Calculated properties

DFT (PBEsol) gives tetragonal Co2NiCu [I4/mmm] a volume of 10.6 Å³/atom. LDA+SOC predicts that hexagonal Zr2TaNbN4 [P-6m2] (biaxial ε∥ = +1.5%, (11-20) plane) has a theoretical band gap of 0.00 eV. rev-vdW-DF2 predicts that BiNbC2 [P63mc] has a ΔEf of 0.84 eV/atom. r2SCAN meta-GGA predicts that a sheet of HfZrS3Se has a conduction band minimum below the vacuum level of 5.25 eV. DFT (PBE) predicts that hexagonal ZrWC2 [P-6m2] has a compression modulus of 289 GPa. DFT (PBE) gives PdFe2 [Fmmm] (remark: doubtful) a cell parameter a of 3.731 Å and a cell length c of 11.37 Å. r2SCAN meta-GGA predicts that monoclinic Si8CGe7 [C2] (biaxial ε∥ = +1.5%, (001) plane) has a hole effective mass (harmonic mean over directions) of 0.191 m_e. HSE06@PBE predicts that orthorhombic LiSbO2 [Pmma] (+3% biaxial strain in (001), no Poisson relaxation) has a theoretical band gap of 2.59 eV. DFT (PBEsol) predicts that Ta2VW3 [Cmmm] has a cell parameter a of 3.162 Å, a unit cell dimension b of 4.520 Å, a cell length c of 13.27 Å, a density of 16.89 g/cm³ and an average nearest-neighbor distance ⟨dNN⟩ of 2.678 Å. DFT-LDA predicts that hexagonal WMoTe4 [P-6m2] has a theoretical band gap of 0.69 eV. PET-MAD-S 1.6 (machine-learned potential) predicts that InAl2AsBi2 [Cm] has a volume of 30.6 Å³/atom. r2SCAN meta-GGA predicts that trigonal InGaN2 [P3m1] (remark: without LO-TO splitting) has a highest Γ-point phonon frequency of 661 cm^-1. As measured, FeCo (Pm-3m) has a saturation moment per atom of 2.35 μB (CsCl type (B2), atomically ordered). DFT (PBE) predicts that CsCl-type FeCo has a net spin moment of 2.25 μB/atom. MS2 predicts that trigonal Ge2In2Te5 [P-3m1] (remark: doubtful: it includes the strain energy of another functional's geometry) has a ΔEf of -0.17 eV/atom. PET-OMat-S (machine-learned potential) predicts that monoclinic BiScN2 [C2/m] has a lowest zone-center optical phonon frequency (negative if imaginary) of 44.23 cm^-1. PBE+D3(BJ) gives a sheet of InSe a theoretical band gap of 1.70 eV. WC gives LiCl [Pm-3m] (remark: doubtful: it includes the strain energy of another functional's geometry) a total energy with respect to the NaCl-type structure of 264.3 meV/atom. DFT (PBEsol) gives monoclinic Fe7Co5Ni2 [P2/m] (under uniaxial strain of -2% in the [001] direction) a cell parameter a of 6.165 Å, a unit cell dimension b of 2.830 Å, a cell length c of 8.904 Å, a density of 8.711 g/cm³, an average nearest-neighbor distance ⟨dNN⟩ of 2.403 Å and a shortest bond length from Ni to its first coordination sphere of 2.388 Å. rSCAN gives tetragonal CaPdCdGa2 [P4/nmm] (remark: doubtful) a near-Fermi-level density of states (DOS, window half-width ≈ 0.2 eV) of 0.405 states/eV per atom. DFT-LDA predicts that SnNbS2Se2 [P3m1] (at 4 GPa) has a near-Fermi-level density of states (DOS, window half-width ≈ 0.2 eV) of 0.477 states/eV per atom. r2SCAN meta-GGA gives cubic Ag3Bi [Pm-3m] a ΔEf of 0.10 eV/atom. LDA (VWN) predicts that rock-salt NbC [Fm-3m] has a near-Fermi-level density of states (DOS, window half-width ≈ 0.2 eV) of 0.372 states/eV per atom and an average band velocity magnitude at EF of 7.993 10⁵ m/s. DFT (PBEsol) gives Hf5AlSiC3 [R3m] (-1% biaxial strain in the (0001) plane) a near-Fermi-level density of states (DOS, window half-width ≈ 0.2 eV) of 0.313 states/eV per atom, an elastic strain energy of 3.819 meV/atom and a mean biaxial stress (tension positive) of -3.748 GPa. Experiment gives LaTe (Fm-3m) a volume of 32.91 Å³/atom (diffraction). r2SCAN meta-GGA gives rock-salt LaTe [Fm-3m] a volume of 34.2 Å³/atom. DFT (PBE) predicts that orthorhombic NbMnB4 [Pmmm] has a ΔEf of -0.47 eV/atom. SevenNet-0+D3(BJ) (machine-learned potential) gives Cu2InAlO4 [Imm2] a compression modulus of 148 GPa. DFT (PBEsol) gives Pb3ZrTi2O9 [P4mm] (remark: doubtful: it relaxed to a cell whose proportions differ from the given one's by over 8%) a hole effective mass (harmonic mean over directions) of 0.495 m_e. Measurements on unstrained LaLuO3 (perovskite, Pnma) find an optical gap of 5.6 eV. r2SCAN meta-GGA predicts that trigonal LaLuO3 [P3m1] (biaxial ε∥ = +1%, (0001) plane) has a theoretical lowest direct band-gap energy E_dir of 4.813 eV. DFT-LDA predicts that trigonal Sn4PbGe3 [P3m1] has a ΔEf of 0.11 eV/atom. optB88-vdW predicts that SnGe3 [P-4m2] has a theoretical band gap of 0.00 eV. As measured, unstrained CsGeI3 (R3m) has a band gap of 1.6 eV. PBE0 predicts that cubic CsGeI3 [Pm-3m] (same cell size and shape as CsSnI3) has a theoretical lowest direct band-gap energy E_dir of 2.056 eV. GFN1-xTB (tight binding) gives Ga2AlAs3 [P3m1] (+1.5% biaxial strain in the (0001) plane) a volume of 23.7 Å³/atom.